Simulation summary

- Ti2FeAl3 in P6_3/mmc, (10-10) surface, 13.1-Å-thick slab: PBEsol+DMFT highest long-lived on-site d-electron moment in the paramagnetic (PM) phase 0.568 Bohr magnetons, maximum instantaneous local moment of a d shell 1.840 Bohr magnetons, QP mass enhancement 1.387
- HgZn7S4Te4 in P3m1, As substituting for Te (site 4 of 4), 1 in 12: HSE06 calculated largest gap near E_F 0.269 eV, calculated highest occupied to lowest unoccupied eigenvalue gap 0.000 eV
- ZrRuCo2B in P4/mmm, neutral Co vacancy defect (v_Co), 30-atom cell, chemical potentials of the pure elements: BEEF-vdW (remark: doubtful: it includes the strain energy of another functional's geometry) ΔE_f 0.91 eV
- MgZn2SSe2 in Imm2, (100) surface, 9.9-Å-thick slab: HSE12 calculated E_g^dir 3.524 eV
- KNaPH in P3m1, (11-20) surface, 14.9-Å-thick slab: LDA (remark: doubtful: it includes the strain energy of another functional's geometry) specific surface energy 0.31 J/m2
- Sc3RhGa2 in P4/mmm, (110) surface, 9.3-Å-thick slab: r2SCAN+D3(BJ)-ATM average DOS within approximately ±0.2 eV of the Fermi level 0.671 states/eV per atom
- HfTaSe in P4/nmm, sheet, 1 layer: rev-vdW-DF2 (remark: doubtful: it includes the strain energy of another functional's geometry) formation energy per atom -0.70 eV/atom
- La3Pt2NiIn3 in P-62m, (10-10) surface, 13.1-Å-thick slab: PET-OMat-S (machine-learned potential) specific surface energy 0.94 J/m2
- CaCoNiGe2 in I-4m2, (100) surface, 4.0-Å-thick slab: optB88-vdW total magnetic moment per atom 0.00 Bohr magnetons per atom
- Pt5S5Se4Te in P3m1, neutral Pt vacancy defect (v_Pt) (site 5 of 5), 45-atom supercell: HSE06+D3(BJ) average DOS within approximately ±0.4 eV of the Fermi level 0.215 states/eV per atom
- Cd2HgS2Te in Imm2, neutral S-on-Te antisite (S_Te), 30-atom supercell: DD-PBE0 calculated largest gap near E_F 0.890 eV, calculated highest occupied to lowest unoccupied eigenvalue gap 0.890 eV
- Cu2In in Cmcm, (001) surface, 8.5 Å film: HSE06 (remark: doubtful) E_vac − E_F 4.37 eV
- TlPS3 in Immm, (110) surface, 15.4-Å-thick slab: HSE06 ionisation energy 6.31 eV
- wurtzite CdO in P6_3mc: r2SCAN+SOC atomic volume 16.2 Å^3/atom; vs measured: CdO (Fm-3m): volume = 12.94 Å³/atom (diffraction)
- TiTa2VSi8 in C2, neutral Si vacancy defect (Va_Si) (next to 4 Si, 2 Ta, 1 Ti and 1 V), 36-atom supercell: WC average DOS within approximately ±0.4 eV of the Fermi level 0.448 states/eV per atom
- CoNiSi in Pnma, (001) surface, 7.0 Å film: LDA E_vac − E_F 4.80 eV
- AuCu5Ga2 in I4/mmm, neutral Ga-on-Cu antisite (Ga_Cu) (next to 8 Cu and 4 Ga), 32-atom supercell: HSE06 average DOS within approximately ±0.4 eV of the Fermi level 0.237 states/eV per atom
- Mg2Pd5Au5 in C2/m, neutral Au vacancy defect (v_Au) (next to 3 Au, 2 Mg and 7 Pd), 36-atom supercell: HSE06 average DOS within approximately ±0.4 eV of the Fermi level 0.260 states/eV per atom
- SmRh2B2C in I4/mmm: BEEF-vdW total magnetic moment per atom 0.89 Bohr magnetons per atom
- SrCaMg4Pt2 in Pm: rev-vdW-DF2 average DOS within approximately ±0.4 eV of the Fermi level 0.501 states/eV per atom
- ScPt5Pd2 in I4/mmm, neutral Sc vacancy defect (v_Sc), 32-atom supercell: HSE06 average DOS within approximately ±0.4 eV of the Fermi level 0.705 states/eV per atom
- IrRhZnSn in F-43m, (110) surface, 8.8 Å film: r2SCAN+SOC calculated bandgap 0.00 eV
- HgZn3Te4 in Cm, (010) surface, 10.9-Å-thick slab: PBEsol CBM depth below vacuum 3.83 eV
- Te in C2: r2SCAN+D3(BJ) bulk elastic modulus 22 GPa; vs measured: Te (hexagonal, P3121): bulk modulus = 23.02 GPa